compound	space group	system	functional	remark	highest optical phonon frequency at Γ [cm^-1]	experiment
TaVNbRu	P4mm, No. 99	-	HSE06	without LO-TO splitting	294	-
chalcopyrite cadmium germanium phosphide	-	-	PET-OMat-S (machine-learned potential)	without LO-TO splitting	364	-
ScNbC2	R-3m	-	PET-OMat-S (machine-learned potential)	without LO-TO splitting	673	-
MgPb3Se3Te	R3m	-	GFN1-xTB (tight binding)	without LO-TO splitting	249	-
LaWF<sub>6</sub>	Fm-3m, No. 225	-	PBEsol	without LO-TO splitting	551	-
Zn<sub>5</sub>S<sub>4</sub>Te	I-4, No. 82	-	r2SCAN	without LO-TO splitting	324	-
HfIrCu	Cmcm, No. 63	(010) in-plane biaxial strain of -1.5%	PBEsol	without LO-TO splitting	259	-
LiTiRhPb	F-43m, No. 216	in the LiZrRhPb lattice	r2SCAN	without LO-TO splitting	342	-
SrLaAuGa	F-43m, No. 216	in the CaLaAuGa lattice	PET-OMat-S (machine-learned potential)	without LO-TO splitting	143	-
CaMg<sub>2</sub>Al<sub>2</sub>Se<sub>6</sub>	P1, No. 1	-	r2SCAN	without LO-TO splitting	383	-
tetradymite-type Sb<sub>2</sub>SeTe<sub>2</sub>	R-3m, No. 166	pressurized to 1 GPa	PBEsol+D3(BJ)-ATM	without LO-TO splitting	184	Sb2SeTe2 (rhombohedral tetradymite-type, R-3m) at ambient pressure: highest zone-centre phonon 168 cm⁻¹ (300 K, polarised micro-Raman)
Ga<sub>7</sub>As<sub>4</sub>Sb<sub>3</sub>	R3m, No. 160	-	MACE-MPA-0 (machine-learned potential)	without LO-TO splitting	235	-
Ba<sub>3</sub>SrNb<sub>2</sub>O<sub>9</sub>	P-3m1, No. 164	(0001) in-plane biaxial strain of -1.2%	r2SCAN	without LO-TO splitting	836	-
RhPdAs	P4/nmm	-	HISS	without LO-TO splitting	302	-
Mg<sub>2</sub>La<sub>2</sub>Sb<sub>2</sub>N	I4/mmm, No. 139	-	HSE06	without LO-TO splitting	418	-
CdCN2	R-3m	+3.6% shear strain between [11-20] and [1-100]	r2SCAN+D3(BJ)	without LO-TO splitting	2053	-
BaSrPb<sub>4</sub>Te<sub>6</sub>	C2/m, No. 12	-3.6% uniaxial deformation along [010], cell otherwise fixed	PBEsol	without LO-TO splitting	145	-
Na<sub>2</sub>HgTe	Fm-3m, No. 225	-	PBEsol	without LO-TO splitting	144	-
HfNbNiSi3	Amm2	-	HSE06	without LO-TO splitting	391	-
CuSi<sub>2</sub>	Fm-3m, No. 225	-	AM05	without LO-TO splitting	246	-
zircon-type lutetium orthophosphate	I4<sub>1</sub>/amd, No. 141	-3% uniaxial deformation along [001]	PBEsol	without LO-TO splitting	1063	unstrained LuPO4 (I41/amd): highest zone-centre phonon 1067 cm⁻¹ (295 K, micro-Raman)
PdGa	Pm-3m, No. 221	-	HSE06	without LO-TO splitting	146	-
Ba<sub>6</sub>SrCa<sub>2</sub>Zn<sub>3</sub>	Cmm2, No. 35	(001) in-plane biaxial strain of +3%	r2SCAN	without LO-TO splitting	138	-
Ga<sub>4</sub>BAs<sub>3</sub>Sb<sub>2</sub>	Cm, No. 8	-	PET-OMat-S (machine-learned potential)	without LO-TO splitting	556	-
Al2AsSb	P-4m2	-2.4% biaxial strain in the (001) plane	PET-OMAD-S (machine-learned potential)	without LO-TO splitting	361	-
In<sub>2</sub>TlAl<sub>2</sub>Sb<sub>5</sub>	Imm2, No. 44	-	r2SCAN	without LO-TO splitting	308	-
FeIr<sub>7</sub>	Fm-3m, No. 225	pressurized to 20 GPa	PBEsol	not the ground state; without LO-TO splitting	247	-
Sc<sub>3</sub>PtGa<sub>3</sub>Si<sub>2</sub>	P-62m, No. 189	-	PBEsol	without LO-TO splitting	327	-
IrPdCuGa	F-43m, No. 216	pressurized to 5 GPa	optPBE-vdW	without LO-TO splitting	211	-
Zr<sub>3</sub>SeTe<sub>5</sub>	P3m1, No. 156	(0001) in-plane biaxial strain of +0.8%	rVV10	without LO-TO splitting	214	-
HfPdGe	P63mc	-	PET-MAD-S 1.6 (machine-learned potential)	without LO-TO splitting	234	-
AlGe<sub>2</sub>Sb	I-42d, No. 122	-	PBEsol	without LO-TO splitting	363	-